Calculated properties

cristobalite-type boron phosphate (I4̄) was studied in r2SCAN, where its electron effective mass m* equals 0.56 m_e. Within PBE, tetragonal FeRu₃PtNi₃ (P4̄m2) is found to have a magnetic moment per atom of 0.35 μ_B/atom. Within RPBE, tetragonal Ru₂PtNi (P4/mmm) is found to have a lowest zone-centre optic mode frequency (negative when imaginary) of 85.40 1/cm. Within r²SCAN+rVV10, rhombohedral TiSnN₂ (R3̄m) (at 7.5 GPa) is found to have a computed bandgap energy of 0.00 eV. Within PET-OMAD-S (machine-learned potential), vacancy-ordered double perovskite cesium hexachlorotungstate(IV) is found to have a cell volume per atom of 28.8 Å3/atom. Experimentally, it has a volume of 29.87 Å³/atom (293 K, diffraction). Within PBE+D3(BJ), orthorhombic silicon diselenide (Ibam) ((100)-plane biaxial strain: -1.5%) is found to have a cell volume per atom of 26.4 Å3/atom. When unstrained SiSe2 (Ibam) is measured, the volume is 28.28 Å³/atom (diffraction). Within GW (G0W0@PBE), zinc-blende BP (F-43m) is found to have a computed bandgap energy of 1.92 eV. Experimentally, BP (F-43m) has a band gap of 2.0 eV (298 K). Within PBEsol, Na3AlP2 (C2/c) (-3% biaxial strain in the (001) plane) (remark: doubtful: it relaxed to a cell whose proportions differ from the given one's by over 8%) is found to have a directionally averaged hole effective mass (harmonic mean) of 1.406 m_e, an E(ε) − E(0) of 7.800 meV per atom and a direction-averaged in-plane stress σ_ip (positive for tension) of -1.684 GPa. Within PET-OMAD-S (machine-learned potential), Cd2SSe (R-3m) is found to have a cell volume per atom of 21.0 Å3/atom. ScVAs2 (R-3m) (+1.6% biaxial strain in the (0001) plane) was studied in r2SCAN, where its mean density of states in a window of roughly ±0.2 eV centred on E_F equals 0.782 states/eV per atom, its mean Fermi velocity ⟨v_F⟩ equals 2.261 10⁵ m/s, its degree of spin polarisation around E_F equals 85.09 % and its highest spin magnetic moment among all atomic sites equals 1.989 μ_B. Within PBEsol, wurtzite indium(III) nitride is found to have a bulk elastic modulus of 135 GPa. When InN (P63mc) is measured, the bulk modulus is 125.5 GPa (wurtzite, fitted with unusually high pressure derivative 12.7, angle-dispersive X-ray diffraction). orthorhombic strontium zirconium oxide (Pnma) was studied in PBEsol, where its Voigt–Reuss–Hill shear modulus equals 87.01 GPa, its Hill Young's modulus E_H equals 220.6 GPa, its Hill-averaged Poisson ratio equals 0.268, its longitudinal wave velocity of the polycrystalline aggregate equals 7.052 km s⁻¹ and its S-wave velocity of the polycrystalline material equals 3.973 km s⁻¹. Experimentally, it has a Young's modulus of 170 GPa (perovskite) and a Poisson's ratio of 0.25. monoclinic Ba₃HfTi₂O₉ (Cm) ((001) plane strained biaxially by -2.25%, remaining dimensions unchanged) was studied in PBEsol, where its mean distance to the closest neighbouring atom equals 2.129 Å, its smallest first-neighbour distance of barium equals 2.791 Å and its distance from Ba to its farthest first-shell neighbor equals 2.879 Å. trigonal Ge₂SbGaTe₅ (P3m1) ((0001)-plane biaxial strain: +1%) was studied in LDA, where its cell volume per atom equals 26.9 Å3/atom. Within r2SCAN, rhombohedral LaTiAl₂O₆ (R32) is found to have a cell volume per atom of 10.2 Å3/atom. Within PBE, tetragonal barium magnesium fluoride (P4/mmm) (remark: without LO-TO splitting) is found to have a highest Γ-point phonon frequency of 404 1/cm. monoclinic TiSi₂O₆ (C2) was studied in SevenNet-l3i5+D3(BJ) (machine-learned potential), where its heat of formation equals -2.85 eV atom⁻¹. Within optB88-vdW, half-Heusler TiCoSb (F-43m) (-1.2% uniaxial strain along [110]) is found to have an E(ε) − E(0) of 1.460 meV per atom and a stress along the uniaxial loading direction (positive for tension) of -2.173 GPa. SnGeSi6 (Cm) (+1.6% biaxial strain in the (010) plane) was studied in GFN1-xTB (tight binding), where its E(ε) − E(0) equals 5.521 meV per atom and its direction-averaged in-plane stress σ_ip (positive for tension) equals 2.321 GPa. Within PBE, trigonal ordered CuIn₀.₅Al₀.₅S₂ (P3̄m1) is found to have a crystallographic density D_x of 3.895 g/cm³, a mean distance to the closest neighbouring atom of 2.243 Å, an a of 3.743 Å, a unit-cell parameter c of 13.95 Å and a mean distance between the S site and its first-shell neighbors of 2.350 Å. hexagonal copper(II) oxide (P6₃/mmc) (at 4.5 GPa) was studied in PBE+D3(BJ) (remark: doubtful), where its mean density of states in a window of roughly ±0.4 eV centred on E_F equals 0.942 states/eV per atom. Within PBEsol, hexagonal close-packed aluminum is found to have an elastic-constant Debye temperature T_D of 380.6 K. When Al (fcc, Fm-3m) is measured, the Debye temperature is 390 K (298 K). orthorhombic InGa₂N₂Sb (Imm2) was studied in PBE, where its cell volume per atom equals 17.8 Å3/atom. Within r2SCAN, monoclinic MgCdZnO₃ (Cm) ((001)-plane biaxial strain: +0.5%) is found to have an electron effective mass m* of 0.23 m_e.